| compound | symmetry | system | expt. | method | remark | result |
|---|---|---|---|---|---|---|
| Cd3 Mg4 S4 Se3 | R3m | under biaxial strain of +2.4% in the (11-20) plane | - | DFT (LDA) | - | hole mass (harmonic mean over directions) 0.421 m_e |
| Hf2 O9 Pb3 Ti1 | Pm | - | - | DFT (r2SCAN) | doubtful | hole mass (harmonic mean over directions) 0.576 m_e |
| ordered Bi2S0.5Se2.5 | - | free-standing 2D crystal | - | DFT-PBEsol | doubtful | hole mass (harmonic mean over directions) 1.632 m_e |
| Ba1 Ga2 O6 Zr1 | P4/mmm | - | - | DFT (r2SCAN) | - | hole mass (harmonic mean over directions) 1.157 m_e |
| HfSi5N8 | Pm | - | - | DFT-PBEsol | - | hole mass (harmonic mean over directions) 1.184 m_e |
| Cl8 Hf3 Na2 | R3m | - | - | DFT-PBEsol | - | hole mass (harmonic mean over directions) 1.574 m_e |
| ordered W0.2Mo0.8S2 | Cm | - | - | DFT (LDA) | - | hole mass (harmonic mean over directions) 0.665 m_e |
| manganese dioxide | P42nm | - | MnO2 (P42/mnm): ordered moment = 2.34 μB (for Mn) | DFT-PBEsol | - | hole mass (harmonic mean over directions) 1.974 m_e; largest spin moment on one atom 2.468 μB |
| Hf1 N2 O1 Zr1 | Cm | - | - | DFT (LDA) | - | hole mass (harmonic mean over directions) 0.842 m_e |
| LiGaSe2 | Pna21 | - | - | DFT (LDA) | - | hole mass (harmonic mean over directions) 0.515 m_e |
| pyrite-type magnesium ditelluride | - | +3% (111) biaxial strain, out-of-plane dimension fixed | - | DFT (r2SCAN) | - | hole mass (harmonic mean over directions) 0.599 m_e; energy relative to the unstrained cell 15.40 meV/atom; mean in-plane stress, positive in tension 2.632 GPa |
| MgZnF4 | I41/amd | - | - | DFT-PBE | doubtful | hole mass (harmonic mean over directions) 2.381 m_e |
| molybdenum diselenide | - | free-standing 2D crystal, biaxially strained in plane by +2.25% | - | GFN1-xTB (tight binding) | - | hole mass (harmonic mean over directions) 1.637 m_e; energy relative to the unstrained cell 9.446 meV/atom; mean in-plane stress, positive in tension 1.981 N/m |
| karrooite (magnesium dititanate) | Cmcm | at p = 5 GPa | - | BLYP | - | hole mass (harmonic mean over directions) 1.045 m_e |
| double perovskite Ba2ZnMoO6 | - | under biaxial strain of -2.25% in the (001) plane | - | DFT (r2SCAN) | doubtful | hole mass (harmonic mean over directions) 0.721 m_e |
| Na6 O8 Si1 W1 | P2 | - | - | DFT (LDA) | doubtful | hole mass (harmonic mean over directions) 2.734 m_e |
| Cu2 In1 O4 Sc1 | C2/m | - | - | PBEsol+U | doubtful | hole mass (harmonic mean over directions) 2.990 m_e |
| Ba2 O9 Sr1 Ti3 | Cmmm | - | - | PBE+U | doubtful | hole mass (harmonic mean over directions) 1.116 m_e |
| rhombohedral perovskite potassium niobium oxide | - | - | - | DFT (r2SCAN) | doubtful | hole mass (harmonic mean over directions) 1.691 m_e |
| W2Mo2S3Se5 | Cm | +2% biaxial strain in the (100) plane, other dimensions held | - | GFN1-xTB (tight binding) | - | hole mass (harmonic mean over directions) 1.305 m_e |
| Pb1 S1 Te1 Zn1 | R3m | - | - | DFT (r2SCAN) | doubtful | hole mass (harmonic mean over directions) 0.372 m_e |
| Cd1 Mn1 Se1 Te1 | Cm | - | - | DFT (LDA) | doubtful | hole mass (harmonic mean over directions) 0.426 m_e |
| LaY2LuO6 | Pm | +2.25% shear strain between [001] and [010] | - | DFT-PBEsol | doubtful | hole mass (harmonic mean over directions) 1.081 m_e |
| ordered Mg0.25Zn0.75S | Pm | - | - | DFT-PBE | - | hole mass (harmonic mean over directions) 0.456 m_e |
| O6 Pb2 Sn1 Ti1 | Fm-3m | - | - | DFT-PBEsol | - | hole mass (harmonic mean over directions) 0.526 m_e; shear modulus (Hill average) 50.14 GPa; Young's modulus (Hill average) 137.4 GPa; energy relative to the P4mm structure 15.83 meV/atom |
| Ba3 Ge1 Se4 | P4/mmm | lattice fixed to that of Pb3GeSe4 | - | DFT-PBEsol | - | hole mass (harmonic mean over directions) 0.196 m_e |
| Ga5AlP6 | P3m1 | - | - | DFT-PBEsol | - | hole mass (harmonic mean over directions) 0.258 m_e |
| CuAu-I Ga0.5Al0.5As | - | under biaxial strain of -1.5% in the (001) plane | - | DFT (LDA) | - | hole mass (harmonic mean over directions) 0.160 m_e; energy relative to the unstrained cell 3.763 meV/atom; mean in-plane stress, positive in tension -1.847 GPa |
| ordered HgBr0.5I0.5 | I4mm | under biaxial strain of +3% in the (110) plane | - | DFT-PBEsol | - | hole mass (harmonic mean over directions) 0.656 m_e; energy relative to the unstrained cell 10.86 meV/atom; mean in-plane stress, positive in tension 1.635 GPa |
| Al2 La1 Lu1 O6 | R3 | - | - | LAK | doubtful | hole mass (harmonic mean over directions) 1.671 m_e |
| ordered GaSe0.5S0.5 | - | free-standing 2D crystal | - | DFT (LDA) | - | hole mass (harmonic mean over directions) 3.817 m_e |
| K4CdP2 | R-3m | -0.8% uniaxial strain along [11-20] | - | MS2 | doubtful | hole mass (harmonic mean over directions) 2.429 m_e |